1. Co2Sb (P4/nmm, no. 129), neutral interstitial O, Co-rich case, periodic cell with 24 atoms: AM05 (remark: doubtful: it includes the strain energy of another functional's geometry) formation energy 1.12 eV
2. MgCdZn2O4 (Pm, no. 6), Al atom occupying a Zn lattice site (site 1 of 2), substituted fraction x = 1/8: DFT-PBE length of lattice vector a 5.434 angstrom, b-axis length 3.344 angstrom, cell length c 5.875 angstrom, ⟨dNN⟩ (dopant site, 4-fold coordination) 1.819 angstrom, volume change per atom -0.370 %
3. Ti4NiPt3Si4 (P-43m, no. 215): DFT-PBE E_form -0.89 eV atom⁻¹
4. LaBi2Pb (P4/mmm): MACE-MPA-0 (machine-learned potential) θD from the mean sound velocity 94.94 K
5. WAl5 (10-10) surface (P6322, no. 182), 8.5-Å-thick slab: DFT-PBE DOS within ~0.2 eV of EF 0.505 states/eV per atom
6. cubic aluminum nitride (F-43m, no. 216): DFT (r2SCAN) volume 10.4 A^3/atom; vs observed: AlN (P63mc): volume = 10.43 Å³/atom (diffraction)
7. TiMoSi2 (110) surface (P21/m, no. 11), 9.2-Å-thick slab: PET-OMAD-S (machine-learned potential) specific surface energy 2.17 J/m2
8. CoNiCu (I4mm): MACE-MPA-0 (machine-learned potential) (remark: without LO-TO splitting) highest phonon wavenumber at q = 0 (without LO–TO splitting) 233 cm-1
9. copper indium diselenide (100) surface (Pmn21, no. 31), 6.2-Å-thick slab: hybrid DFT (HSE06) computed minimum vertical band gap 1.419 eV; vs observed: bulk CuInSe2 (I-42d): band gap = 1.0 eV
10. Ag5Cl3Br2 (100) surface (Immm, no. 71), 3.9-Å-thick slab: DFT-PBEsol electron affinity 3.99 eV
11. LaFeSi (101) surface (P4/nmm, no. 129), 10.5-Å-thick slab: DFT (r2SCAN) (remark: doubtful) E_vac − EF 3.90 eV; vs observed: LaFeSi (P4/nmm): work function = 3.2 eV (powder)
12. Mg3H4O5 (P-3m1, no. 164), neutral Mg vacancy (site 2 of 2), vs. pure elements, 48 atoms/cell: r2SCAN+rVV10 (remark: doubtful: it includes the strain energy of another functional's geometry) formation energy 10.47 eV
13. Bi3SbI12 (R3, no. 146): AM05 (remark: doubtful: it includes the strain energy of another functional's geometry) E_mix (ref. BiI3 and SbI3, both R-3) 0.347 meV/atom
14. ilmenite zinc metastannate (0001) surface, 9.5-Å-thick slab: DFT-PBE computed minimum vertical band gap 2.010 eV; vs observed: bulk ZnSnO3 (R-3): optical gap = 3.7 eV (at an unstated temperature, by optical absorption)
15. BaTaS3 (P63/mmc), (10-10) surface, 17.7 Å film: DFT-PBE DOS within ~0.2 eV of EF 0.284 states/eV per atom
16. Al3GaP4 (P-43m), Hg substituting for Ga, 1 in 4: DFT-PBE length of lattice vector a 5.529 angstrom, ⟨dNN⟩ (dopant site, 4-fold coordination) 2.543 angstrom, volume change per atom 1.239 %
17. ScTaFe2 (Fm-3m), (110) surface, 8.6 Å film: DFT (r2SCAN) (remark: doubtful) computed band gap Eg 0.00 eV
18. TaV2Mn3Sn2 (Amm2): PET-OMat-S (machine-learned potential) compression modulus 99 GPa
19. Na2MnN2 (11-20) surface (P-3m1, no. 164), 8.9-Å-thick slab: DFT-PBEsol specific surface energy -0.30 J/m2
20. aluminum hydride (R-3c, no. 167): MACE-MPA-0+D3(BJ) (machine-learned potential) volume 8.5 A^3/atom; vs observed: AlH3 (Pnnm): volume = 9.52 Å³/atom (293 K, diffraction)
21. Ga6AlInO12 (P1, no. 1): DFT (LDA) average electron effective mass 0.25 m₀
22. L12 Zr3Al (111) surface, 5.1-Å-thick slab: DFT-PBE DOS within ~0.2 eV of EF 2.001 states/eV per atom
23. Si4Ge3C (P-43m, no. 215): AM05 DOS within ~0.4 eV of EF 0.086 states/eV per atom
24. Cd2HgSeTe2 (11-20) surface (P3m1, no. 156), 4.5-Å-thick slab: DFT (r2SCAN) ionization energy 5.59 eV